Calculated properties

Formula, Space group, Case, Theory, Remark, Result, experiment
double perovskite La2MgO6Ti, -, -, GGA-PBE, -, volume 12.5 Å³/atom, volume 12.10 Å³/atom (diffraction)
AgCu3Pt2, Pm, -, EAM (force field), without LO-TO splitting, highest zone-center phonon frequency 243 cm-1, -
Ta3WC4, Pm-3m, -, GGA-PBEsol, -, Poisson's ratio (Hill average) 0.225; longitudinal speed of sound in a polycrystal 6.725 km/s; transverse speed of sound in a polycrystal 4.004 km/s; elastic Debye temperature 597.9 K, -
NbO4Zr, Pmn21, -, GGA-PBE, doubtful: it includes the strain energy of another functional's geometry, formation energy -2.86 eV/atom, -
BFeNi, Fmmm, -1% biaxial strain parallel to (100), MACE-MPA-0 (machine-learned potential), -, volume 8.8 Å³/atom, -
Ag2Y, I4/mmm, -, GGA-PBE, -, "density of states within about 0.2 eV of the Fermi level 0.430 states/eV per atom; mean Fermi velocity 5.564 10⁵ m/s; Drude plasma energy (mean over directions) 4.452 eV; Drude plasma energy (in the basal plane) 4.588 eV; Drude plasma energy (along c) 4.169 eV; resistivity times mean free path, ρλ (mean over directions) 16.38 10⁻¹⁶ Ω m²", -
CdF2, P42/mnm, "biaxially strained by +2.4% in the (001) plane, cell otherwise fixed", GGA-PBE, -, "energy relative to the unstrained cell 7.852 meV/atom; mean in-plane stress, positive in tension 3.120 GPa", -
AsIn3NP, P3m1, -, PET-OMat-S (machine-learned potential), -, shear modulus (Hill average) 26.90 GPa; Young's modulus (Hill average) 70.63 GPa; elastic constant C11 96.85 GPa; elastic constant C12 42.51 GPa; elastic constant C13 41.05 GPa; elastic constant C33 126.0 GPa, -